* Ti3W3Au2 [R32, No. 155]: HISS N(E) within ~0.2 eV of EF 0.584 states/eV per atom
* ordered Ge2.5Si0.5N4 [F-43m, No. 216]: GGA-PBEsol atomic volume 10 Å3/atom
* Mn3Mo [Immm], -2.4% biaxial strain in the (001) plane: WC total magnetic moment per atom 0.8 μB per atom
* SrCa4Bi2O2 [Pmm2, No. 25]: r²SCAN0 energy of mixing ΔE_mix (reference states: Sr5Bi2O2 and Ca5Bi2O2, both in space group P4/mmm) 10.39 meV per atom
* AgHgSc2Au4Si4 [Imm2, No. 44]: r²SCAN N(E) within ~0.4 eV of EF 0.317 states/eV per atom, highest Γ-point phonon frequency of the simulation cell 350.1 cm^-1, energy of mixing ΔE_mix (reference states: HgScAu2Si2 and AgScAu2Si2, both in space group P-6m2) 10.50 meV per atom
* palladium diantimonide [Pnnm, No. 58], -2.4% uniaxial strain parallel to [010]: PET-OMAD-S (machine-learned potential) atomic volume 23 Å3/atom; vs measured: unstrained PdSb2 (Pa-3): volume = 22.51 Å³/atom (diffraction)
* Ag3AuIn8 [Pm-3m, No. 221]: r²SCAN enthalpy of formation -0.1 eV per atom
* MgCd3S2Te2 [Pm]: PET-OMAD-S (machine-learned potential) Voigt–Reuss–Hill shear modulus 14.22 GPa, E_VRH 38.72 GPa, Poisson's ratio (Hill) 0.361, longitudinal sound velocity vl (polycrystalline) 3.648 km s⁻¹, transverse sound velocity vt of the polycrystalline aggregate 1.700 km s⁻¹, θD from elastic constants 186.1 K
* HgZn3Se2Te2 [R3m, No. 160], uniaxially strained by +2% along [1-100], zero transverse strain: r²SCAN min. optical phonon freq. at Γ (imag. as negative) 20.87 cm^-1
* ordered Mg0.75Cd0.25O [Pmmm, No. 47]: PBEsol+D3 calculated smallest direct gap 2.673 eV
* Pb3Sn2HgTe6 [C2/m, No. 12]: MS2 N(E) within ~0.4 eV of EF 0.277 states/eV per atom
* Ag7Sn [Fm-3m, No. 225]: r²SCAN lattice parameter a 8.318 Å, density 10.09 g/cm3, mean NN distance 2.941 Å, shortest Ag nearest-neighbour distance 2.941 Å, maximum first-shell Ag–neighbour separation r_max 2.941 Å
* BaIr2Pd [R3m, No. 160]: GGA-PBEsol elastic constant C13 39.37 GPa, elastic constant C33 116.2 GPa, elastic constant C44 13.66 GPa, Poisson's ratio (Hill) 0.324
* CaRhCl6 [R-3m, No. 166]: GGA-PBEsol (remark: without LO-TO splitting) highest Γ-point phonon frequency 334 cm^-1
* Sc4AsSe3 [Cmmm, No. 65], under biaxial strain of +2% in the (001) plane: r²SCAN+rVV10 N(E) within ~0.2 eV of EF 0.475 states/eV per atom, E(ε) − E(0) 8.043 meV per atom, average in-plane normal stress (+ tensile, − compressive) 3.130 GPa
* Ag2Cu2TiTe4 [I-42m, No. 121], under biaxial strain of -1.5% in the (001) plane: GGA-PBEsol E(ε) − E(0) 2.408 meV per atom, average in-plane normal stress (+ tensile, − compressive) -1.021 GPa